| Compound | Symmetry | System | Theory | Remark | Result | lab value |
|---|---|---|---|---|---|---|
| Al8CoCu4NiPt2 | Fmm2, no. 42 | - | r2SCAN+rVV10 | doubtful: it includes the strain energy of another functional's geometry | formation energy -0.51 eV/atom | - |
| CuPt-ordered Ga2PAs | R3m | (11-20) surface, 7.8 Å film | HSE06@PBE | - | ionization energy 5.52 eV | - |
| GeHfO4 | Cmmm, no. 65 | (100) face, film 13.1 angstroms in thickness | HSE06@PBE | - | electron affinity 6.34 eV | - |
| NaTl-type lithium aluminide | - | (110) face, film 6.7 angstroms in thickness | PBE | - | surface energy 0.74 J/m2 | - |
| Al3As4B | P3m1, no. 156 | C atom occupying an As lattice site (site 4 of 4), on 1 of 16 sublattice sites | PBE+D3 | - | calculated widest gap near the Fermi level 0.301 eV; calculated gap between filled and empty levels 0.000 eV | - |
| SrIr2 | Fd-3m | - | LDA | - | density of states within about 0.4 eV of the Fermi level 1.016 states/eV per atom | - |
| spinel zinc gallium oxide | - | neutral vacancy on the Zn sublattice, simulation box of 28 atoms | revPBE+D3 | - | net spin moment of the cell 2 μB; largest spin moment on one atom 0.455 μB | - |
| Al2Cd | I4/mmm, no. 139 | neutral Al antisite on the Cd site, in the cadmium-rich limit, using a cell of 27 atoms | PBEsol | doubtful: it includes the strain energy of another functional's geometry | formation energy -0.23 eV | - |
| AlB2-type scandium diboride | - | - | AM05 | - | calculated band gap 0.00 eV | band gap 0 eV (a metal, no gap) |
| Al2CeGa2 | I4/mmm, no. 139 | - | PBEsol | - | largest spin moment on one atom 0.588 μB | ordered moment 1.18 μB (ThCr2Si2 type, for Ce, neutron diffraction) |
| I8MgPb3 | P2/m, no. 10 | 2D sheet, 2 layers thick | PBE0@PBE | - | calculated smallest direct gap 3.954 eV | - |
| GeSi2 | Cm, no. 8 | Ga atom occupying a Ge lattice site (site 4 of 4), on 1 of 12 sublattice sites | PET-OMat-S (machine-learned potential) | - | substitution energy 0.30 eV | - |
| InAl2As3 | I-4m2 | (100) surface, 4.1 Å film | PBE0@PBE | - | calculated band gap 2.97 eV | - |
| AuZr2 | I4/mmm, no. 139 | (100) face, film 8.3 angstroms in thickness | PBE | - | density of states within about 0.2 eV of the Fermi level 1.041 states/eV per atom | - |
| Hf3S2Se2Te2 | - | Bi atom occupying a Te lattice site in a sheet, on 1 of 6 sublattice sites | r2SCAN | - | density of states within about 0.4 eV of the Fermi level 0.143 states/eV per atom | - |
| TiSi (titanium monosilicide) | - | slab model of the (010) surface, approx. thickness 8 Å, Zr instead of the outermost Ti | PBE | - | density of states within about 0.2 eV of the Fermi level 0.687 states/eV per atom | - |
| cubic boron monoarsenide | F-43m, no. 216 | neutral As interstitial, simulation box of 32 atoms | PBEsol | - | largest shift of a host atom 1.094 Å | - |
| Li2NbO6Ta | R3, no. 146 | neutral vacancy on the Li sublattice (site 1 of 2), simulation box of 40 atoms | PBE | - | mean outward shift of the defect site's first shell of neighbours 0.107 Å; largest shift of a host atom 0.134 Å | - |
| NaFeAs (sodium iron arsenide) | - | slab model of the (100) surface, film thickness ~8 Å, plane indexed on the ordered lattice | r2SCAN | - | net magnetic moment 0.84 μB/atom | - |
| CdMg2O3 | Immm, no. 71 | - | HSE06@PBE | - | calculated smallest direct gap 4.107 eV | - |
| HfW2NbO8 | P2/m | neutral W vacancy, 24-atom cell | PBEsol | - | density of states within about 0.4 eV of the Fermi level 0.313 states/eV per atom | - |
| rock-salt zirconium(III) nitride | - | - | PBE | doubtful: it includes the strain energy of another functional's geometry | formation energy -1.73 eV/atom | formation enthalpy -372 kJ/mol (298 K) |
| Ga4SSeTe2 | Pm, no. 6 | 2D sheet, 1 monolayer | HSE06@PBE | doubtful | ionization energy 5.94 eV | - |
| Pt4Se5STe2 | - | sheet | PBE+D3(BJ) | - | formation energy -0.27 eV/atom | - |